{"formula": "AgHf8Zr7O32", "sg": "P1", "xc": "r²SCAN", "G [GPa]": 104, "Young's modulus (Y) [GPa]": 268}
{"formula": "Cu4Sn", "sg": "I4/m", "case": "(121) surface", "xc": "RPBE", "RPBE Ead(CO) [eV]": -0.44}
{"formula": "MgHf4N5", "sg": "I4/m", "xc": "r²SCAN", "volume per atom [A^3/atom]": 11.3}
{"formula": "yttrium copper telluride (Y7Cu2Te2)", "sg": "Imm2, #44", "xc": "r²SCAN", "volume per atom [A^3/atom]": 27.3}
{"formula": "Hf4ON", "sg": "P2_1/c, #14", "xc": "r²SCAN", "bulk modulus B0 [GPa]": 187}
{"formula": "Mg26HgSe27", "sg": "Fm-3m", "xc": "HSE", "ΔHf [eV/atom]": -1.35}
{"formula": "dolomite-type SrSn(BO3)2", "sg": "R-3, #148", "case": "Se_i", "xc": "the study of a defect (r2SCAN, against HSE06's band edges)", "energy of formation of the defect with the Fermi energy at the gap centre, in the growth limit that favours it [eV]": 4.31, "interstitial E_f at EF = Eg/2 (elemental chemical potential) [eV]": 4.31}
{"formula": "ordered Mg0.5Zn0.5Se", "sg": "Pmn2_1, #31", "xc": "r²SCAN", "density ρ [g/cc]": 4.20, "E_compound − E_competing phases [meV/atom]": 14, "energy of cohesion [eV/atom]": 3.21}
{"formula": "cubic strontium stannate", "sg": "Pm-3m, #221", "xc": "r²SCAN", "volume per atom [A^3/atom]": 13.4, "expt.": "SrSnO3 (Pnma): volume = 13.13 Å³/atom (diffraction)"}
{"formula": "Ti2CN", "sg": "P4/mmm, #123", "case": "Ba in dilute solid solution", "xc": "r²SCAN", "ΔH_sol(Ba on Ti site) [eV]": 7.74, "ΔH_sol(Ba on Ti site) at saturation [eV]": 8.01, "relaxation volume of Ba on the Ti site [Å3]": 20.9}
{"formula": "strontium gallium germanide (Sr3GaGe3)", "sg": "Imm2, #44", "case": "(001)-oriented surface", "xc": "r²SCAN", "H2O adsorption energy ΔE_ads in the molecular state from r2SCAN [eV]": -0.80}
{"formula": "lithium magnesium cadmium arsenide (Li2MgCdAs2)", "sg": "P-4m2, #115", "xc": "the study of doping limits (r2SCAN, against HSE06's band edges)", "E_CBM − E_pin for n-type doping [eV]": 0.37, "VBM-referenced Fermi energy at the hole-doping limit [eV]": -0.08}
{"formula": "Y18Cu6SnSi5S42", "sg": "R3, #146", "case": "(01-12)-oriented surface", "xc": "r²SCAN", "remark": "perhaps lowered by a distortion", "γ_surf [J m-2]": 0.71}
{"formula": "Hg7Cd8AuTe8Se8", "sg": "P1, #1", "xc": "r2SCAN+rVV10", "G [GPa]": 11, "Young's modulus (Y) [GPa]": 31}
{"formula": "CuAu II", "case": "(114)-oriented surface", "xc": "r²SCAN", "electron work function [eV]": 4.76}
{"formula": "InGeTe2", "sg": "R-3m, #166", "xc": "r²SCAN", "total magnetic moment per atom [μB/atom]": 0.00}
{"formula": "WBe12 intermetallic", "sg": "I4/mmm, #139", "case": "(100)-oriented surface", "xc": "r²SCAN", "γ_surf [J m-2]": 2.47}
{"formula": "ordered K0.5Li0.5F", "sg": "P4/nmm, #129", "xc": "r2SCAN+rVV10", "bulk modulus B0 [GPa]": 49}
{"formula": "monoclinic Ga2S3", "sg": "Cc", "xc": "the study of doping limits (r2SCAN+rVV10, against HSE06's band edges)", "E_CBM − E_pin for n-type doping [eV]": 0.25, "VBM-referenced Fermi energy at the hole-doping limit [eV]": 0.29}
{"formula": "tin molybdenum oxide (SnMoO4)", "sg": "I4_1md, #109", "xc": "r²SCAN", "density ρ [g/cc]": 6.54, "E_compound − E_competing phases [meV/atom]": 70, "energy of cohesion [eV/atom]": 5.27, "D(EF) [per eV per atom]": 0.12}
{"formula": "ThB2C", "sg": "R-3m, #166", "xc": "r²SCAN", "calculated VBM–CBM gap [eV]": 0.00}
{"formula": "N-phase sodium niobate", "xc": "r²SCAN", "volume per atom [A^3/atom]": 11.9, "expt.": "volume = 11.93 Å³/atom (84 K, diffraction)"}
{"formula": "ditungsten boride", "sg": "I4/mcm, #140", "case": "(103)-oriented surface", "xc": "GGA-PBEsol", "γ_surf [J m-2]": 3.64}
{"formula": "MgHgSn2P4", "sg": "I-4", "xc": "r²SCAN", "ΔHf [eV/atom]": -0.21}